First-principles data

CHGNet 0.3.0 (machine-learned potential) predicts that α-caesium lead triiodide in Pm-3m has a V/N of 53 Å3/atom. When CsPbI3 (Pnma) is measured, the volume is 44.51 Å³/atom (295 K, diffraction). DFT (r2SCAN) predicts that FeCo2Mn in C2/m has a V/N of 12 Å3/atom. GFN1-xTB (tight binding) predicts that CuAu-ordered In$_{0.5}$Ga$_{0.5}$P has a V/N of 24 Å3/atom. LAK predicts that In2BN3 in P3m1 has a V/N of 13 Å3/atom. PBE+D3(BJ) predicts that trigonal W$_{2}$MoReSe$_{8}$ in P3m1 (at 8 GPa) has a V/N of 18 Å3/atom. DFT (PBE) predicts that tetragonal CSi$_{9}$ in I-4m2 has a V/N of 18 Å3/atom. DFT (PBE) gives orthorhombic PbMgSSe in Pmm2 a V/N of 27 Å3/atom. DFT (r2SCAN) predicts that ceria (CeO2) in Fm-3m has a V/N of 13 Å3/atom. As measured, it has a volume of 13.19 Å³/atom (295 K, diffraction).